| Crystal | Symmetry | Case | expt. | Theory | Remark | V/N [A^3/atom] |
|---|---|---|---|---|---|---|
| 1T-SnSSe | - | -0.8% biaxial strain in the (0001) plane | - | PET-OMat-S+D3(BJ) (machine-learned potential) | - | 24.0 |
| FePtNi | P3m1 | - | - | PW91 | - | 13.2 |
| RbAu (rubidium auride) | Pm-3m | - | volume 34.41 Å³/atom (293 K, diffraction) | PET-OMat-S (machine-learned potential) | - | 37.0 |
| Fe (iron) | Fm-3m | - | volume 11.58 Å³/atom (diffraction) | GGA-PBEsol | doubtful | 9.9 |